Computed values

mullite-type Bi2Ga4O9; r²SCAN, averaged at 300 K; mean hole mass 4.38 mₑ
CaSi2H4I2 (P3m1); r²SCAN, averaged at 300 K; mean hole mass 0.55 mₑ
NbSe2Cl2 (C2/m); r²SCAN, averaged at 300 K; mean hole mass 1.70 mₑ
Sr2OI2 (Ibam); r²SCAN+rVV10, averaged at 300 K; mean hole mass 1.40 mₑ
AlSiS (R-3m); a calculation of effective masses (r²SCAN on HSE06+D3's structure, without spin-orbit coupling); mean hole mass 0.45 mₑ; density-of-states mass of the electrons 1.84 mₑ; electron mass in the lightest direction 0.54 mₑ; electron mass in the heaviest direction 0.68 mₑ; electrons' distance to the next band at their edge 0.43 eV; density-of-states mass of the holes 1.78 mₑ
AlGeS3 (R-3); r²SCAN+rVV10, averaged at 300 K; mean hole mass 1.07 mₑ
Cu2ZrBr6 (R-3); r²SCAN+rVV10, averaged at 300 K; mean hole mass 2.41 mₑ
KAg (Fm-3m); a calculation of effective masses (r²SCAN on HSE06's structure, without spin-orbit coupling); mean hole mass 1.31 mₑ; density-of-states mass of the electrons 1.06 mₑ; electron mass in the lightest direction 0.30 mₑ; electron mass in the heaviest direction 0.30 mₑ; electrons' distance to the next band at their edge 3.24 eV; density-of-states mass of the holes 5.23 mₑ
PbAl2O4 (Ama2); r²SCAN, averaged at 300 K; mean hole mass 2.46 mₑ
FeOCl-type ZrNBr; r²SCAN+rVV10, averaged at 300 K; mean hole mass 0.83 mₑ
Sn6SiO8 (F-43m); r²SCAN+rVV10, averaged at 300 K; mean hole mass 1.38 mₑ
InGaS2 (R3m); r²SCAN+rVV10, averaged at 300 K; mean hole mass 0.48 mₑ
CaAl2P2 (R-3m); r²SCAN+rVV10, averaged at 300 K; mean hole mass 0.26 mₑ
ZnGeAs2 (Pna2_1); r²SCAN+rVV10, averaged at 300 K; mean hole mass 0.40 mₑ; vs experiment: ZnGeAs2 (chalcopyrite, I-42d): hole mass 0.4 m_e
dolomite-type CaSn(BO3)2; a calculation of effective masses (r²SCAN on HSE06's structure, without spin-orbit coupling); mean hole mass 3.31 mₑ; density-of-states mass of the electrons 0.72 mₑ; electron mass in the lightest direction 0.58 mₑ; electron mass in the heaviest direction 1.23 mₑ; electrons' distance to the next band at their edge 2.81 eV; density-of-states mass of the holes 9.80 mₑ
SrHgGeSe4 (Ama2); r²SCAN+rVV10, averaged at 300 K; mean hole mass 0.64 mₑ
SrCu2GeSe4 (Ama2); r²SCAN+rVV10, averaged at 300 K; mean hole mass 1.04 mₑ
half-Heusler TaIrSn; r²SCAN+rVV10, averaged at 300 K; mean hole mass 0.758 mₑ
defect chalcopyrite CdGa2S4; r²SCAN, averaged at 300 K; mean hole mass 1.32 mₑ; vs experiment: hole mass 0.59 m_e (single crystal, 10 K, analysis of measured exciton spectra)
Rb2Sn2O3 (R-3m); r²SCAN, averaged at 300 K; mean hole mass 0.28 mₑ
GeSi2N4 (Fd-3m); a calculation of effective masses (r²SCAN on HSE06's structure, without spin-orbit coupling); mean hole mass 0.84 mₑ; density-of-states mass of the electrons 0.33 mₑ; electron mass in the lightest direction 0.35 mₑ; electron mass in the heaviest direction 0.35 mₑ; electrons' distance to the next band at their edge 0.36 eV; density-of-states mass of the holes 6.55 mₑ
WMoTe4 (P-6m2); a calculation of effective masses (r²SCAN on HSE06+D3's structure, without spin-orbit coupling); mean hole mass 0.76 mₑ; density-of-states mass of the electrons 1.69 mₑ; electron mass in the lightest direction 0.50 mₑ; electron mass in the heaviest direction 0.54 mₑ; electrons' distance to the next band at their edge 0.68 eV; density-of-states mass of the holes 1.32 mₑ
MgAsSe2I (C2/m); r²SCAN+rVV10, averaged at 300 K; mean hole mass 0.75 mₑ
tetragonal spinel Zn2GeO4; r²SCAN, averaged at 300 K; mean hole mass 2.19 mₑ
MgZnSn2O6 (R3); a calculation of effective masses (r²SCAN on HSE06's structure, without spin-orbit coupling); mean hole mass 3.24 mₑ; density-of-states mass of the electrons 0.27 mₑ; electron mass in the lightest direction 0.27 mₑ; electron mass in the heaviest direction 0.29 mₑ; electrons' distance to the next band at their edge 3.78 eV; density-of-states mass of the holes 5.40 mₑ
NbOBr2 (C2); r²SCAN+rVV10, averaged at 300 K; mean hole mass 7.50 mₑ
SrPtBr6 (R-3m); r²SCAN+rVV10, averaged at 300 K; mean hole mass 1.99 mₑ
CuSe2Br (P2_1/c); a calculation of effective masses (r²SCAN on HSE06+D3's structure, without spin-orbit coupling); mean hole mass 1.57 mₑ; density-of-states mass of the electrons 3.56 mₑ; electron mass in the lightest direction 1.35 mₑ; electron mass in the heaviest direction 5.17 mₑ; electrons' distance to the next band at their edge 0.77 eV; density-of-states mass of the holes 2.71 mₑ
HgMoO4 (I4_1/a); r²SCAN, averaged at 300 K; mean hole mass 3.47 mₑ
Rb2NaTlBr6 (Fm-3m); r²SCAN+rVV10, averaged at 300 K; mean hole mass 1.84 mₑ
Cs2AgGeCl5 (Cm); r²SCAN, averaged at 300 K; mean hole mass 0.37 mₑ
In4TeSe3 (P3m1); r²SCAN+rVV10, averaged at 300 K; mean hole mass 0.29 mₑ